Simulation summary

| formula | space group | system | experiment | method | remark | result |
|---|---|---|---|---|---|---|
| gray selenium (Se) | - | -3.6% isotropic strain within the (0001) plane | unstrained Se (P3121): volume = 27.26 Å³/atom (diffraction) | PBE+D3(BJ) | - | average volume per atom 23.2 Å³/atom |
| Mg$_{2}$TiGeO$_{6}$ | R3, rhombohedral | +1.5% (0001) biaxial strain, out-of-plane dimension fixed | - | GGA-PBE | - | calculated band-gap energy 3.15 eV |
| Ta$_{2}$C (ditantalum carbide) | Pbcn, orthorhombic | keeping the Mo$_{2}$C lattice | - | GGA-PBEsol | - | avg. NN distance r$_{NN}$ 2.089 Å; average distance from the Ta site to its 3 nearest neighbors 2.100 Å |
| Pb4SnSe5 | I4/mmm | - | - | GFN1-xTB (tight binding) | - | softest optical mode frequency at q = 0 (negative if unstable) -25.00 cm⁻¹ |
| TaIrCoAl | P4mm, tetragonal | - | - | SevenNet-0 (machine-learned potential) | - | polycrystalline shear modulus in the Voigt-Reuss-Hill approximation 42.51 GPa; Hill Young's modulus E$_{H}$ 121.6 GPa; elastic modulus C$_{11}$ 320.9 GPa; elastic modulus C$_{12}$ 268.4 GPa; elastic modulus C$_{13}$ 279.8 GPa; elastic modulus C$_{33}$ 341.8 GPa |
| Rb$_{3}$Cr$_{2}$F$_{9}$ | P6$_{3}$/mmc, hexagonal | - | - | PBE+U | - | lattice parameter a 6.111 Å; lattice parameter c 15.14 Å |
| GeSiO$_{4}$ | I4$_{1}$md, tetragonal | - | - | TPSS | doubtful: it includes the strain energy of another functional's geometry | ΔH$_{f}$ -2.18 eV/atom |
| Ti$_{2}$Pt$_{2}$GeSi | Pmn2$_{1}$, orthorhombic | +1% uniaxial deformation along [010] | - | r2SCAN meta-GGA | doubtful: the average over energy may be far from the value at the Fermi level itself, and can even change the other way | average DOS within approximately ±0.4 eV of the Fermi level 0.381 states/eV per atom |
| Na$_{2}$TaNbO$_{6}$ | R3, rhombohedral | - | - | SevenNet-0 (machine-learned potential) | - | K$_{0}$ 111 GPa |
| TiNbC | R3m, rhombohedral | - | - | GGA-PBE | - | average DOS within approximately ±0.2 eV of the Fermi level 0.755 states/eV per atom; mean Fermi velocity ⟨v$_{F}$⟩ 3.234 10⁵ m/s |
| Pb$_{3}$ZrTi$_{2}$O$_{9}$ | Pmm2, orthorhombic | -1% isotropic strain within the (100) plane | - | GGA-PBEsol | doubtful | effective mass of electrons 1.03 m₀ |
| Sn$_{5}$Ge | Cm, monoclinic | +2.4% isotropic strain within the (010) plane | - | TPSS | - | calculated band-gap energy 0.00 eV |
| InAl2Sb3 | Cm | Cm order with 44% unlike pairs | - | MACE-MPA-0 (machine-learned potential) | - | average volume per atom 31.8 Å³/atom |
| spinel manganese gallium oxide | - | - | - | PBEsol+U | doubtful | hole effective mass m$_{h}$* harmonically averaged over directions 2.756 m₀ |
| Ga-III | I4/mmm | - | Ga (Cmcm): volume = 18.63 Å³/atom (220 K, diffraction) | GGA-PBE | - | average volume per atom 18.9 Å³/atom |
| KScTi$_{2}$O$_{6}$ | Amm2, orthorhombic | keeping the KScZr$_{2}$O$_{6}$ lattice | - | PW91 | - | hole effective mass m$_{h}$* harmonically averaged over directions 1.806 m₀ |
| BaPTe3 | P21/c | - | - | revPBE | doubtful | hole effective mass m$_{h}$* harmonically averaged over directions 0.707 m₀ |
| Ge$_{2}$SeTe | - | freestanding sheet | - | r2SCAN+rVV10 | - | hole effective mass m$_{h}$* harmonically averaged over directions 0.142 m₀ |
| NiCu$_{4}$ | R$\bar{3}$m, rhombohedral | - | - | DFT-LDA | - | average DOS within approximately ±0.2 eV of the Fermi level 0.472 states/eV per atom |
| In2B5AlN8 | P3m1 | - | - | PET-MAD-S 1.6 (machine-learned potential) | without LO-TO splitting | top zone-centre optical mode 1221 cm⁻¹ |
| CuPt-ordered In$_{2}$PAs | - | - | - | DFT-LDA | - | average volume per atom 26.2 Å³/atom |
| GaAl$_{2}$B$_{3}$N$_{6}$ | Amm2, orthorhombic | pressurized to 1 GPa | - | HSE06@PBE | - | calculated minimum direct energy gap 3.553 eV |
| ScAlO$_{3}$ (scandium orthoaluminate) | R3m, rhombohedral | - | - | GGA-PBEsol | - | effective mass of electrons 1.50 m₀ |
| SrCaO2 | R-3m | at 2 GPa | - | rigid-ion Morse (force field) | without LO-TO splitting | top zone-centre optical mode 523 cm⁻¹ |